Calculations on In3GaSe4 [Cmcm, No. 63] with DFT (PBEsol) yield an average volume per atom of 25.8 Å3/atom.
Calculations on InGaBAlSb4 [Pm, No. 6] with DFT (PBEsol) yield an average volume per atom of 27.2 Å3/atom.
With hybrid DFT (HSE06), we obtain for Rb2KIrBr6 [Fm-3m] a computed E_gap of 3.05 eV.
With DFT (PBEsol), we obtain for Ba3P2O2Se6 [P-3m1] (+1.5% biaxial strain in the (0001) plane) (remark: doubtful) an average high-frequency dielectric constant of 5.376 and a zero-frequency electronic refractive index (directional average) of 2.319.
Calculations on BeAlSiP3 [Cc, No. 9] with PBEsol+D3(BJ) yield a computed E_gap of 1.38 eV.
Calculations on RbCu2VS4 [Ama2, No. 40] with optB88-vdW (remark: doubtful: it includes the strain energy of another functional's geometry) yield an enthalpy of formation of -0.98 eV atom⁻¹.
Calculations on Cs2Cd2OSe2 [C2/m, No. 12] with OFR2 yield an effective mass of electrons of 0.23 m₀.
With OFR2, we obtain for Sc2Si [Cmcm, No. 63] an average volume per atom of 20.2 Å3/atom.
With DFT (r2SCAN), we obtain for K2Li3I5 [C2/m, No. 12] a direction-averaged hole mass m_h (harmonic mean) of 0.984 m₀.
Calculations on Sc2AuIn [P4/mmm] with SCAN yield a density of electronic states g(E) within roughly 0.2 eV on either side of the Fermi level of 0.611 states/eV per atom.
With hybrid DFT (HSE06), we obtain for Lu2BiSbO6 [R3, No. 146] ((0001) plane strained biaxially by -0.5%) a computed E_gap of 3.96 eV.
Calculations on Ti2HgI2Br2 [C2/m] with DFT (PBEsol) yield an average volume per atom of 28.9 Å3/atom.
With DFT (PBEsol), we obtain for Sc2InAl [P4/mmm] a density of electronic states g(E) within roughly 0.4 eV on either side of the Fermi level of 0.830 states/eV per atom and a Γ-point frequency of the computational cell's topmost phonon branch of 288.1 1/cm.
With MACE-MPA-0 (machine-learned potential), we obtain for TiRhZn [P-3m1, No. 164] an enthalpy of formation of -0.58 eV atom⁻¹.
Calculations on Sb2O3 [P2_1/c, No. 14] ((010) plane strained biaxially by -1.2%) with rVV10 yield a cell length a of 5.608 angstrom, a unit-cell parameter b of 8.715 angstrom, a cell length c of 7.495 angstrom, a D_calc of 5.803 g cm⁻³, an average distance from each atom to its closest neighbor of 2.054 angstrom and a shortest O–neighbor distance in the first coordination shell of 2.042 angstrom. Experimentally, unstrained Sb2O3 (phase not stated) has a density of 5.7 g/cm³ (powder, relative density of pigment).
Calculations on MnAu2Ga [Fm-3m, No. 225] with HSEsol yield a bulk modulus of 123 GPa.
With DFT (PBEsol), we obtain for CrVO4-type GaPO4 an average volume per atom of 10.4 Å3/atom. In the lab, GaPO4 (P3121) shows a volume of 12.60 Å³/atom (173 K, diffraction).
Calculations on spinel CuGa2O4 with SOGGA yield a density of electronic states g(E) within roughly 0.4 eV on either side of the Fermi level of 0.487 states/eV per atom, an electron spin polarization in an energy window around E_F of -69.18 % and a largest local spin magnetic moment μ_spin of 0.621 μ_B.
With PBEsol+SOC, we obtain for MnNi3 [R-3m, No. 166] a density of electronic states g(E) within roughly 0.4 eV on either side of the Fermi level of 1.191 states/eV per atom, a largest local spin magnetic moment μ_spin of 3.172 μ_B and a highest atom-resolved orbital moment m_L in absolute value of 0.025 μ_B. Experiment gives MnNi3 (Pm-3m) an ordered moment of 3.2 μB (for Mn, ordered alloy).
With optB88-vdW, we obtain for full-Heusler TiNi2Sn an enthalpy of formation of -0.44 eV atom⁻¹. Measurements on TiNi2Sn (Fm-3m) find a formation enthalpy of -187 kJ/mol (298 K, direct reaction calorimetry).
With DFT (r2SCAN), we obtain for MgGaTlSe2Te2 [C2, No. 5] (shear strain of +4.5% between the [001] and [010] directions) a computed minimum direct band gap of 0.840 eV.
Calculations on NaK2I3 [I4/mmm, No. 139] with hybrid DFT (HSE06) yield an effective mass of electrons of 0.32 m₀.
With DFT (PBEsol), we obtain for Sc2InGa3N6 [P-3m1, No. 164] a zero-frequency electronic refractive index (directional average) of 3.034.
Calculations on CaRe2O8 [P-3m1, No. 164] with DD-RSH-CAM yield a computed minimum direct band gap of 7.847 eV.
Calculations on NiPd2Sn [P4/mmm] with DFT-LDA yield a density of electronic states g(E) within roughly 0.4 eV on either side of the Fermi level of 0.616 states/eV per atom and an alloy formation enthalpy from the Pm-3m parent compounds Pd3Sn and Ni3Sn of 38.19 meV per atom.
With PET-OMat-S (machine-learned potential), we obtain for MoRu2Ni2 [I4mm, No. 107] (remark: without LO-TO splitting) a highest Γ-point phonon frequency of 239 1/cm.
Calculations on CaMgLaAg [P4mm, No. 99] with DFT (PBEsol) yield a bulk modulus of 38 GPa.
With evGW0@PBEsol, we obtain for CdTiSO6 [P312, No. 149] a computed E_gap of 4.07 eV.
Calculations on Ti3C2V [P6_3/mmc, No. 194] with SevenNet-0 (machine-learned potential) yield an enthalpy of formation of -0.57 eV atom⁻¹.
Calculations on Sn3PtO8 [Immm, No. 71] with DFT (r2SCAN) yield a D_calc of 7.924 g cm⁻³, an average distance from each atom to its closest neighbor of 2.031 angstrom, a cell length a of 6.421 angstrom, a unit-cell parameter b of 6.645 angstrom, a cell length c of 6.672 angstrom and a mean Pt–neighbor distance (6 nearest neighbors) of 2.028 angstrom.
Calculations on Zr6AuAg [Pm-3, No. 200] with DFT (r2SCAN) yield an average volume per atom of 21.1 Å3/atom.
With DFT-LDA, we obtain for Ba2AlNbO6 [Fm-3m] (remark: doubtful) a direction-averaged hole mass m_h (harmonic mean) of 1.145 m₀.